Calculated properties

## chalcopyrite BeSiN2, external pressure of 2.5 GPa
HLE17 results
calculated minimum vertical band gap: 4.725 eV

## Bi3O4I (space group P4/mmm)
r²SCAN+D4 results
calculated band-gap energy: 1.68 eV

## InAl4P3As2 (space group Imm2)
GFN1-xTB (tight binding) results
frequency of the lowest Γ-point optical mode (negative values denote imaginary frequencies): 54.72 cm^-1

## RbZnGaBr6 (space group P312), on the lattice of RbZnInBr6
r²SCAN results
mean nearest-neighbour distance: 2.686 Å
mean bond length between the Ga site and its 6 nearest neighbours: 2.572 Å

## Cd3Pt4Ag (space group I4/mmm)
PBEsol results
DOS within ~0.2 eV of E_F: 0.299 states/eV per atom
G_VRH: 55.61 GPa
VRH-averaged elastic modulus E: 150.8 GPa
elastic constant C11: 222.6 GPa
elastic constant C12: 146.8 GPa
elastic constant C13: 154.1 GPa

## TaCu3 (space group I4/mmm), at the lattice parameters of TaNi3
BEEF-vdW results
DOS within ~0.2 eV of E_F: 0.682 states/eV per atom
Fermi-surface average of v_F: 3.504 10⁵ m/s

## CsRbCdZrO4 (space group I-4)
LDA results
remark: doubtful: the cell and its end members may not have kept one structure
alloy formation enthalpy from the I-4 parent compounds Rb2CdZrO4 and Cs2CdZrO4: 16.18 meV atom⁻¹

## BaCoRhGe2 (space group I-4m2)
r²SCAN results
ρ × λ parallel to the c axis: 23.94 10⁻¹⁶ Ω m²

## NbVN2 (space group P3m1), at the lattice parameters of NbAlN2
r²SCAN results
ab-plane ρ × λ: 16.68 10⁻¹⁶ Ω m²
ρ × λ parallel to the c axis: 11.63 10⁻¹⁶ Ω m²

## VB (space group I4_1/amd)
PBEsol results
cell volume per atom: 8.8 Å^3/atom
measured: VB (Cmcm): volume = 9.43 Å³/atom (diffraction)

## Ag5Sn (space group P-62m)
PET-OMat-S (machine-learned potential) results
remark: without LO-TO splitting
highest-frequency Γ mode without LO–TO splitting: 146 cm^-1

## WHfMoO6 (space group P1)
LDA results
remark: not the ground state
highest spin magnetic moment among all atomic sites: 0.001 μ_B

## K2GaBC2 (space group C2/m)
r²SCAN+D3(BJ) results
cell volume per atom: 14.4 Å^3/atom

## Co3NiMn4 (space group Im-3m)
PBEsol results
DOS within ~0.2 eV of E_F: 0.853 states/eV per atom
spin polarisation near the Fermi level: 54.31 %
highest spin magnetic moment among all atomic sites: 2.964 μ_B

## RuPt4 (space group I4/m)
MACE-MPA-0 (machine-learned potential) results
K_0: 276 GPa

## Pd5Sn (space group C2/m), (010) in-plane biaxial strain of +3%
HSE12s results
calculated band-gap energy: 0.00 eV